Computed values

| crystal | space group | case | theory | result | experiment |
|---|---|---|---|---|---|
| BiO₆Sc₂Ti | #146 | - | PET-OMat-S (machine-learned potential) | shear modulus (Hill average) 45.43 GPa; Young's modulus (Hill average) 122.2 GPa; elastic constant C11 226.0 GPa; elastic constant C12 125.6 GPa; elastic constant C13 100.5 GPa; elastic constant C33 135.7 GPa | - |
| beta-BMn | - | - | PBEsol | volume 8.1 Å³/atom | volume = 8.58 Å³/atom (diffraction) |
| MoSi₈VW₂ | #10 | - | PET-MAD-S 1.6 (machine-learned potential) | lowest optical phonon at the zone centre (negative if imaginary) 133.0 cm⁻¹ | - |
| N₅Nb₂TaZr₂ | #44 | +3% uniaxial strain along [100], other dimensions held | r2SCAN | density of states within about 0.2 eV of the Fermi level 0.371 states/eV per atom; uniaxial stress, positive in tension 13.32 GPa | - |